Al4 As1 Ga4 P7 (space group P3m1) / PBEsol / mean electron mass 0.31 electron masses
Ga4PN3 (space group P-43m) / SevenNet-0 (machine-learned potential) / bulk modulus 89 GPa
B1 titanium carbide, pressurized to 3 GPa / PBEsol (remark: without LO-TO splitting) / top optical phonon 553 cm⁻¹
Al6 As4 N1 P1 (space group Pmm2) / PET-OMat-S (machine-learned potential) / bulk modulus 77 GPa
Ge1 Hf1 Si1 Ta1 (space group Pmm2) / r²SCAN+rVV10 (remark: doubtful: it includes the strain energy of another functional's geometry) / energy of formation -0.29 eV per atom
Al2 Bi1 La1 O6 (space group P42/mcm), (001) biaxial strain, ε = -1% / PBEsol / volume 10.6 Å³ per atom
La2 P2 Te1 Zn1 (space group P-6m2), (0001) biaxial strain, ε = +1.5% / PBE / energy relative to the unstrained cell 3.136 meV/atom / mean in-plane stress, positive in tension 1.032 GPa
Al6 As6 Ga1 Sb1 (space group R3m) / PET-OMat-S+D3(BJ) (machine-learned potential) / energy of formation -0.33 eV per atom
gallium antimonide (space group Pa-3) / PET-OMat-S (machine-learned potential) / energy of formation -0.05 eV per atom [expt.: GaSb (F-43m): formation enthalpy -41.9 kJ/mol]
Hf2 Se6 Ti1 (space group R-3), uniaxial strain ∥ [11-20]: +1.2% / PBE+D3(BJ) (remark: doubtful) / density of states within about 0.2 eV of the Fermi level 0.129 states/eV per atom
alpha-tellurium dioxide, uniaxial strain ∥ [110]: -3.6% / WC / hole mass (harmonic mean over directions) 1.799 m_e / energy relative to the unstrained cell 7.683 meV/atom / uniaxial stress, positive in tension -4.960 GPa
Ba1 O1 Pb1 S1 (space group R3m), uniaxial strain ∥ [0001]: +2% / MACE-MPA-0 (machine-learned potential) / energy relative to the unstrained cell 1.328 meV/atom / uniaxial stress, positive in tension 0.849 GPa
Mo3 S8 Sn1 (space group Pmm2), (010) biaxial strain, ε = -1.2% / PBE+D3(BJ) / volume 18.2 Å³ per atom
Al1 B1 N1 P1 (space group P3m1), (0001) biaxial strain, ε = -3% / PBEsol / volume 10.9 Å³ per atom
cubic calcium fluoride, +2.25% shear, axes [001] and [110] / GW (G₀W₀@PBE) / theoretical smallest direct gap 10.90 eV [expt.: unstrained CaF2 (fluorite, Fm-3m): smallest direct gap 11.7 eV (single crystal, Γ15-Γ1 interband transition, above exciton peak, reflection spectra)]
Ag1 Hf2 Sb3 (space group P-4m2) / r2SCAN / volume 22.8 Å³ per atom